tetragonal Li4AsH in I4_1/a, #88 / PBEsol (remark: doubtful) / static dielectric constant ε0: 25
Zn3GeO4 in R3m / rev-vdW-DF2 / computed band-gap energy: 0.2 eV
cubic GeBr4 in P-43m, #215, ε_biax = +1.5% in the (001) plane / LDA / me*: 0.36 m₀
trigonal Al3NPAs in P3m1, #156 / MACE-MPA-0 (machine-learned potential) / GH: 33.28 GPa / Hill-averaged Young's modulus: 89.22 GPa / elastic tensor component C11: 128.8 GPa / elastic tensor component C12: 74.18 GPa / elastic tensor component C13: 58.45 GPa / elastic tensor component C33: 209.3 GPa
Zn4SSe2Te in P3m1 / MACE-MPA-0 (machine-learned potential) / elastic tensor component C44: 18.93 GPa / ν_VRH: 0.314 / vL (polycrystal): 4.115 km s⁻¹ / shear sound speed (polycrystalline): 2.142 km s⁻¹ / Debye temperature from elastic constants: 246.3 K
Sr2BiFeO6 in Fm-3m / r2SCAN (remark: not the ground state) / elastic tensor component C44: 78.10 GPa / maximum atom-resolved spin moment: 3.850 μB / ν_VRH: 0.276 / vL (polycrystal): 6.154 km s⁻¹ / shear sound speed (polycrystalline): 3.424 km s⁻¹ / Debye temperature from elastic constants: 478.7 K
monoclinic barium manganese oxide (Ba2Mn3O5) in C2/m, #12 / r2SCAN / maximum atom-resolved spin moment: 4.390 μB
monoclinic Cu-Zr compound CuZr in Cm, #8 / PBE / volume per atom: 18 Å3/atom
hexagonal ordered W0.5Mo0.5S2 in P-6m2, #187, ε_biax = +1% in the (0001) plane / GFN1-xTB (tight binding) (remark: doubtful: it relaxed to a cell whose proportions differ from the given one's by over 8%; without LO-TO splitting) / highest-frequency Γ mode without LO–TO splitting: 438 cm⁻¹
orthorhombic InGa3N3Sb in Pmm2, #25, uniaxially strained by -0.8% along [100] / r2SCAN / density of electronic states g(E) within roughly 0.2 eV on either side of the Fermi level: 0.125 states/eV per atom
Hf2TiSe4Te2 in P3m1, +0.8% biaxial strain in the (0001) plane / PBE+D3(BJ) / volume per atom: 25 Å3/atom
rhombohedral cobalt nickel silicide (CoNi3Si4) in R3, #146, uniaxially strained by +1% along [0001] / PBEsol / density of electronic states g(E) within roughly 0.2 eV on either side of the Fermi level: 0.281 states/eV per atom / energy difference ΔE with respect to the unstrained lattice: 0.805 meV per atom / uniaxial stress (tension positive): 2.269 GPa
rock-salt CsCl in Fm-3m / GW (G₀W₀@LDA) / computed band-gap energy: 7.5 eV; vs experiment: CsCl (Pm-3m): band gap 8.3 eV
monoclinic ordered Sn0.5Ge0.5S0.25Se0.75 in Pm, #6, ε_biax = +3% in the (001) plane / rVV10 (remark: doubtful) / me*: 0.41 m₀
monoclinic GaScSi2O7 in C2, #5 / PBE / me*: 0.67 m₀
monoclinic tantalum niobium vanadium oxide (TaNb2VO10) in Pm, #6, ε_biax = -0.75% in the (001) plane / PET-OMat-S+D3(BJ) (machine-learned potential) / energy difference ΔE with respect to the unstrained lattice: 0.996 meV per atom / average in-plane stress (σxx + σyy)/2 (tensile > 0): -1.575 GPa
tetragonal yttrium gallium nitride (YGaN2) in P4/mmm, #123 / LAK / computed band-gap energy: 0.0 eV
orthorhombic ordered NbW0.5Mo0.5 in Pmm2, #25, under 8 GPa pressure / WC / volume per atom: 16 Å3/atom
fcc Co / LDA / Debye temperature from elastic constants: 579.0 K; vs experiment: Debye temperature 410 K (cubic)
In7GaTe4Se4 in Pm / MACE-MPA-0+D3(BJ) (machine-learned potential) (remark: without LO-TO splitting) / highest-frequency Γ mode without LO–TO splitting: 232 cm⁻¹
ilmenite-type MgGeO3 in R-3, #148 / LDA / me*: 0.35 m₀
PdCoO2 delafossite, ε_biax = +2% in the (0001) plane / LAK / computed band-gap energy: 0.0 eV; vs experiment: unstrained PdCoO2 (R-3m): band gap 0 eV (a metal, no gap)
orthorhombic ordered Hf0.25Zr0.75O2 in Pmm2, #25, ε_biax = +3% in the (010) plane / HSE06@PBE / computed band-gap energy: 6.1 eV
Hf2TiMoSi4 in Pmmm, at 3 GPa / PET-OMAD-S (machine-learned potential) / volume per atom: 15 Å3/atom